According to DFT-r2SCAN, Li4LaNi2N3 in R-3m has a calculated density of 4.40 g/cm3, an E_hull (compound itself excluded from the hull) of 17 meV per atom and an atomization energy per atom of 4.00 eV per atom.
At the DFT-r2SCAN level, LiV2B6 in P6/mmm shows a magnetization M of 0.00 μB per atom.
At the DFT-PBE level, stishovite (SiO2) in P42/mnm shows an atomic volume of 8.1 Å³/atom. Experimentally, SiO2 (P42/mnm) has a volume of 7.75 Å³/atom (diffraction).
At the DFT-HSE06 level, SrTh2O2N2 in R-3m shows a calculated direct band gap of 3.21 eV.